[DFT-PBE] Al2 As3 In3 Sb2 (R3m, #160): cell length a = 4.380 angstrom, c = 53.80 angstrom, volumetric mass density = 4.830 g/cm³, average distance from each atom to its closest neighbor = 2.635 angstrom
[PET-OMAD-S (machine-learned potential)] In2 Se1 Te1, ultrathin sheet: average in-plane Young's modulus of the sheet = 41.02 N/m
[DFT-PBE] Ag1 O2 Sc1 (P3m1, #156) (remark: doubtful: the cell is unstable against strain in DFT): B_0 = 84 GPa
[PBE+D3(BJ)] B7 In1 N6 P2 (Cm, #8), under 1.5 GPa: computed E_g = 0.00 eV
[DFT-PBE] Cd2 Mg1 S2 Se1 (P3m1, #156): mean atomic volume = 26.3 Å^3/atom
[MS2] Cd1 P2 Pb1 (P-4m2, #115), under 2 GPa: computed E_g = 0.00 eV
[DFT (r2SCAN)] Sb2 Se2 Sn1 Te2, ultrathin sheet: computed E_g = 0.41 eV
[mBJ] Ba1 Bi1 K1 O6 Ti1 (F-43m, #216), under 12 GPa: computed direct gap E_g,dir = 1.770 eV
[RPBE] Co9 Mg5 P7 (P-6, #174) (remark: doubtful: it includes the strain energy of another functional's geometry): ΔE_f = -0.50 eV per atom
[rev-vdW-DF2] Nb1 O6 Pb2 Sc1 (Pmm2, #25): computed direct gap E_g,dir = 2.427 eV; vs lab value: Nb1 O6 Pb2 Sc1 (alloy, Pm-3m): band gap 3.2 eV (optical absorption edge)
[HSE06@PBE] Ca2In2O5 (Ima2): computed direct gap E_g,dir = 2.385 eV
[PET-OMat-S (machine-learned potential)] Ba1 Ce1 F2 O2 (R3m, #160), (10-10) biaxial strain, ε = +1%: mean atomic volume = 17.1 Å^3/atom
[DFT-PBEsol] rock-salt GaN (Fm-3m): mean atomic volume = 9.4 Å^3/atom; vs lab value: GaN (P63mc): volume 11.52 Å³/atom (diffraction)
[RPBE] C11b Cr2Al (I4/mmm), -1% uniaxial strain along [110]: mean atomic volume = 12.8 Å^3/atom
[HSE06@PBE] O1 Sn1 (Pmn2_1, #31): computed direct gap E_g,dir = 2.555 eV; vs lab value: O1 Sn1 (P4/nmm): smallest direct gap 2.5 eV
[DFT-PBEsol] N2 Ru1 Ta1 (P-6m2, #187): D(E) averaged from about 0.2 eV below to about 0.2 eV above E_F = 0.921 states/eV per atom, Fermi-surface average of v_F = 2.559 10⁵ m/s